Calculated properties

hybrid DFT (HSE06) gives CuInSeS in I212121, #24 a computed energy gap of 1.0 eV. In experiments on CuInSeS (alloy, I-42d), the band gap is 1.2 eV. DFT (r2SCAN) gives Y2Mg3Zn3 in R3m, #160 a ratio of absorption cross-section to particle volume for a small sphere suspended in water at wavelengths of 400 to 700 nm of 14 μm²/μm³ and a ratio of absorption cross-section to particle volume for a small sphere suspended in water at wavelengths of 700 to 1350 nm of 6.4 μm²/μm³. r2SCAN+U predicts that Y2VO5 in P212121 has an elastic constant C11 of 305 GPa, an elastic constant C12 of 120 GPa, an elastic constant C13 of 126 GPa, an elastic constant C22 of 206 GPa, an elastic constant C23 of 107 GPa and an elastic constant C33 of 225 GPa. r2SCAN+rVV10 gives Tl3Zn2Cl2F5 in I4/mmm, #139 a formation energy per atom of -2.0 eV atom⁻¹. DFT (r2SCAN) predicts that Cu12ZnAl3 in P4/mmm, #123 has a principal component of the electric field gradient at the zinc site of 0.48 ×10²¹ V/m², an electric field gradient asymmetry η at the zinc nucleus of 0.00, a size of the Zn NMR quadrupolar coupling CQ of 1.40 MHz and a Zn NQR frequency ν_NQR (highest line) of 0.420 MHz. DFT (r2SCAN) predicts that K3IrF6 in P21/c, #14 has a me* of 6.90 m_0. hybrid DFT (HSE06) predicts that Gd2(C2O4)(HPO3)2·4H2O in P-1, #2 has a computed energy gap of 5.6 eV. DFT (r2SCAN) predicts that MnAu7 in Fm-3m, #225 has a bulk modulus B of 144 GPa. DFT (r2SCAN) gives Zr2Pd2Ga3 in C2/m an unscreened Drude plasma energy of 3.38 eV, a smallest principal value of unscreened ħω_p of 2.70 eV, an energy of the lowest plasmon mode of 14.82 eV, a −ε1/ε2 at 633 nm of 0.00, a solar absorptance of an opaque sample of 43 % and a T_lum (film thickness 10 nm) of 20 %. r2SCAN+rVV10 predicts that KAg3Cl6 in Cmmm, #65 has a shortest Ag–Cl bond length of 2.42 Å and a shortest K–Cl bond length of 3.15 Å. DFT (r2SCAN) predicts that Cs2PaUO6 in Fm-3m has a cell volume per atom of 17 Å³/atom. DFT (r2SCAN) predicts that Rh2TaIn in Pmmm has a principal component of the electric field gradient at the rhodium site of 4.92 ×10²¹ V/m², an electric field gradient asymmetry η at the rhodium nucleus of 0.70, a principal component of the electric field gradient at the tantalum site of 11.3 ×10²¹ V/m², an electric field gradient asymmetry η at the tantalum nucleus of 0.33, a size of the Ta NMR quadrupolar coupling CQ of 868 MHz and a Ta NQR frequency ν_NQR (highest line) of 184 MHz.